DFT results

Within SevenNet-0 (machine-learned potential), KSrFe4As4 (space group C2/m) is found to have a formation energy of -0.45 eV/atom.

tetragonal ZrNiSi₂ (space group P4/mmm) was studied in WC, where its theoretical band gap equals 0.00 eV.

Within PBE+D3(BJ), Sn2CO2 (space group I-4m2) (remark: doubtful: the cell is unstable against strain in DFT) is found to have an elastic constant C11 of 218.1 GPa, an elastic constant C12 of 55.30 GPa, an elastic constant C13 of 46.08 GPa, an elastic constant C33 of 98.15 GPa and an elastic constant C44 of -46.15 GPa.

Within LDA, NiAl (space group R-3m) (-0.8% biaxial strain in the (0001) plane) is found to have a volume of 11.5 Å³/atom. Experimentally, unstrained NiAl (Pm-3m) has a volume of 11.96 Å³/atom (diffraction).